First-principles data

Formula & Symmetry & Case & observed & Functional & Remark & Calculated direct gap Eg,dir [eV] \\
\hline
In3PAs2 & Pmm2 & +1% biaxial strain in the (001) plane & unstrained In3PAs2 (alloy, F-43m): band gap 0.7 eV (0 K, transmission edge and photoluminescence) & hybrid DFT (HSE06) & - & 0.565 \\
tetragonal barium titanium oxide & - & - & smallest direct gap 3.13 eV (tetragonal, single crystal, 298 K, from k^2 extrapolation, optical absorption edge) & DFT (PBEsol) & doubtful & 2.199 \\
zinc-blende AlP & F-43m & - & smallest direct gap 3.63 eV (zincblende, at zone centre, extrapolated to 0 K) & B3LYP & - & 4.679 \\
GeCO4 & P21 & - & - & RPBE+D3 & - & 4.000 \\
germanium(II) sulfide & - & freestanding sheet, +1.6% in-plane uniaxial strain perpendicular to the shortest lattice vector & - & DFT (PBEsol) & - & 1.473 \\
perovskite cadmium metastannate & - & - & band gap 3.0 eV (powder) & hybrid DFT (HSE06) & - & 2.496 \\
SrAl2HfO6 & P4/mmm & same cell size and shape as BaAl2HfO6 & - & HSEsol & - & 4.115 \\
Mg2CdZn2Se5 & R3m & - & - & rSCAN & - & 1.642 \\
W2SSeTe2 & P3m1 & -1.5% (0001) biaxial strain & - & HSE06@PBE & - & 1.737 \\
GaAlSeS & P3m1 & +1.2% (0001) biaxial strain & - & HSE06@PBE & - & 2.215 \\
Si2N2O & Cmc21 & +1% biaxial strain in the (100) plane & - & DFT (PBEsol) & - & 4.832 \\
molybdenum(IV) sulfide & - & freestanding sheet, ε_biax = +1.2% in plane & - & DFT (r2SCAN) & - & 1.639 \\
GeSi2O6 & C2 & -4.5% (001) biaxial strain & - & HSE06@PBE & - & 6.912 \\
SnGe3O8 & Immm & -1.2% strain applied along the [010] axis & - & DFT (PBEsol) & - & 1.256 \\
magnesium difluoride & Pa-3 & 20 GPa & MgF2 (P42/mnm) at ambient pressure: optical gap 11.8 eV (single crystal, approximate one-photon absorption edge) & DFT (PBE) & - & 8.125 \\
AlB7As8 & Pmm2 & - & - & r2SCAN+D3(BJ) & - & 0.727 \\
InGa3N4 & Cm & +0.5% (100) biaxial strain & In0.25Ga0.75N (alloy, wurtzite, P63mc): band gap 2.71 eV (film, spectroscopic ellipsometry) & DFT (LDA) & - & 0.803 \\
rock-salt lithium chloride & - & +1% (110) biaxial strain & unstrained LiCl (rock salt, Fm-3m): band gap 9.4 eV (mostly low-temperature values) & PBE0 & - & 8.576 \\
stannous chlorofluoride & P6_3/mmc & - & - & DFT (LDA) & - & 2.282 \\
zinc tetraphosphide & P4_12_12 & -1.2% strain applied along the [100] axis & - & PBE0@PBE & - & 1.983 \\
GeAs2S4 & Pnma & - & - & hybrid DFT (HSE06) & - & 1.645 \\
SiGe & Pmma & -0.8% strain applied along the [001] axis & - & mBJ & - & 1.230 \\
ZrSnS4 & P3m1 & - & - & HSE06@PBE & - & 2.507 \\
Pb3ZrTi2O9 & P4/mmm & - & - & DFT (PBEsol) & - & 1.593 \\
Ta2SbVO10 & Pm & - & - & DFT (LDA) & - & 1.254 \\
Cd2SnGeO6 & R3 & same cell size and shape as Zn2SnGeO6 & - & HSE06@PBE & - & 4.013 \\
rhombohedral BiAlO3 & - & -2.25% (0001) biaxial strain, out-of-plane dimension fixed & - & HSE06@PBE & - & 3.973 \\
GeWO5 & I4mm & 1.5 GPa & - & DFT (PBEsol) & - & 2.293 \\
InCu3O2 & P2 & +3.6% biaxial strain in the (001) plane & - & B3LYP & - & 1.052 \\
tin(IV) oxide & Pbcn & same cell size and shape as TiO2 & SnO2 (Pbcn): band gap 3.74 eV (film, optical transmission) & PBEsol0 & - & 5.002 \\
Mg2SnGeO6 & R3 & sheared by +2.25% between the [0001] and [11-20] axes & - & RPBE & - & 3.142 \\
TiSiC2 & P3m1 & -2.4% (0001) biaxial strain & - & hybrid DFT (HSE06) & - & 1.459 \\